| crystal | space group | system | theory | remark | result | experimental value |
|---|---|---|---|---|---|---|
| A15 IrTi3 | - | - | r²SCAN+rVV10 | - | volume 16 Å³/atom | volume = 15.71 Å³/atom (diffraction) |
| Pd2In3 | P-3m1 | - | AM05 | - | volume 20 Å³/atom | - |
| FeB-type manganese monoboride | - | - | revPBE+D3 | - | lattice constant a 5.372 Å; lattice constant b 2.953 Å; lattice constant c 4.070 Å | a = 5.58, b = 2.98, c = 4.15 Å (room-temperature XRD, on the paper's own axes) |
| cubic strontium nitrate (Sr(NO3)2) | Pa-3 | - | rev-vdW-DF2 | - | elastic constant C33 46.2 GPa; elastic constant C44 19.1 GPa; elastic constant C66 19.1 GPa | C44 = 14.6 GPa (single crystal, 293 K, ultrasonic) |
| monoclinic PbAg7P3S12 | P2_1/c | - | rVV10 | - | volume 22 Å³/atom | volume = 21.37 Å³/atom (293 K, diffraction) |
| CaAl4O7 | C2/c | - | BLYP | - | volume 13 Å³/atom | volume = 12.40 Å³/atom (diffraction) |
| trigonal Bi4GeTe7 | P-3m1 | r2SCAN+rVV10 optimized structure | G0W0 from r²SCAN | - | calculated band gap 1.0 eV | band gap = 0.22 eV (0 K, intrinsic conductivity against temperature) |
| tetragonal lutetium nickel borocarbide (LuNi2B2C) | I4/mmm | - | GGA-PBEsol | - | elastic constant C33 330 GPa; elastic constant C44 59.0 GPa; elastic constant C66 155 GPa | C33 = 306.8 GPa (77 K, ultrasonic phase method), C44 = 59.7 GPa (77 K, ultrasonic phase method), C66 = 157.1 GPa (77 K, ultrasonic phase method) |
| rock-salt LaS | Fm-3m | - | r²SCAN+rVV10, at 300 K with vibrations | - | volume 25 Å³/atom | volume = 24.24 Å³/atom (diffraction) |
| tetragonal erbium phosphate (ErPO4) | I4_1/amd | - | B3LYP | the highest of several in any direction | LO phonon at Γ 1182 cm⁻¹ | - |
| β-gallium(II) sulfide | P6_3/mmc | - | PBE0 | - | calculated band gap 3.6 eV | band gap = 2.5 eV |
| VNaSi2O6 pyroxene | - | - | PBE0 | - | spin moment of V 1.52 μB | - |
| 1T-PtS2 | P-3m1 | on the r2SCAN+rVV10 structure | HSE06 | it relaxed far from the starting structure | calculated least direct gap 1.62 eV | - |
| monoclinic ZnCs2Ge3S8 | P2_1/c | - | optB88-vdW | it relaxed far from the starting structure | lattice constant a 7.303 Å; lattice constant b 17.127 Å; lattice constant c 15.004 Å; cell angle β 124.88 degrees | - |
| scheelite lithium gadolinium fluoride | - | - | r²SCAN0 | - | calculated least direct gap 11.37 eV | - |
| zinc-blende CdTe | F-43m | - | RPBE | - | bulk modulus 30 GPa | bulk modulus = 44.5 GPa (zincblende) |
| half-Heusler titanium cobalt antimonide | - | - | vdW-DF-cx | - | longitudinal speed of sound 5.84 km/s; transverse speed of sound 3.23 km/s; Debye temperature 421 K | longitudinal speed of sound = 5.699 km/s, transverse speed of sound = 3.23 km/s (half-Heusler, ceramic), Debye temperature = 417 K (half-Heusler, from elastic constants, sound velocity measurement) |
| rock-salt BaS | Fm-3m | - | HSE06+D3 | - | electronic permittivity 4.37 | electronic permittivity = 4.5 (rock-salt) |
| HoFeO3 | Pnma | - | r²SCAN | in its own antiferromagnetic order; 4f moments left out | magnetic moment 0.0 μB/atom | saturation moment per atom = 0.0082 μB (orthoferrite, in a saturating field, weak ferromagnetic moment of canted antiferromagnet) |
| α-germanium selenide | - | - | GGA-PBEsol | - | volume 22 Å³/atom | volume = 22.57 Å³/atom (diffraction) |
| orpiment (arsenic trisulfide) | P2_1/c | - | GGA-PBEsol | - | volume 22 Å³/atom | volume = 23.14 Å³/atom (diffraction) |
| monoclinic cerium phosphate (CePO4) | P2_1/c | - | MS2 | - | magnetic moment 0.2 μB/atom | - |
| tetragonal zinc bromide (ZnBr2) | I4_1/acd | - | HSE06 | it relaxed far from the starting structure | calculated band gap 4.8 eV | - |
| Ni3Ti-type Pd3Zr | - | - | PET-OMATPES (a learned potential that was trained on r²SCAN), at its own relaxed structure and not DFT's | - | volume 16 Å³/atom | volume = 15.74 Å³/atom (diffraction) |
| rhombohedral antimony arsenide (SbAs) | R3m | - | MS2 | - | volume 25 Å³/atom | SbAs (R-3m): volume = 25.35 Å³/atom (diffraction) |
| orthorhombic barium titanium germanate (Ba2TiGe2O8) | Cmm2 | - | HSEsol | of the electrons alone, at long wavelengths | refractive index 1.78; birefringence 0.0146 | - |
| V2CAs MAX phase | - | - | PBE+D3 | - | volume 11 Å³/atom | - |
| filled skutterudite Fe4LaSb12 | - | - | optB88-vdW | - | lattice constant a 9.207 Å | a = 9.139 Å (filled skutterudite) |
| indium phosphide (InP) | - | - | optB88-vdW | - | longitudinal speed of sound 4.67 km/s; transverse speed of sound 2.56 km/s; Debye temperature 283 K | longitudinal speed of sound = 4.99 km/s, transverse speed of sound = 3.103 km/s (zincblende, 300 K, one of two shear modes), Debye temperature = 420 K (cubic, 300 K) |
| ScCu2 | I4/mmm | - | r²SCAN+D4 | - | lattice constant a 3.254 Å; lattice constant c 8.298 Å | - |
| Li2GeO3 | Cmc21 | - | revPBE | of the electrons alone, at long wavelengths | refractive index 1.73; birefringence 0.0495 | refractive index = 1.7 (at 589 nm) |
| monoclinic mercurous sulfate (Hg2SO4) | P2/c | - | PBE+D3 | - | volume 17 Å³/atom | volume = 16.59 Å³/atom (295 K, diffraction) |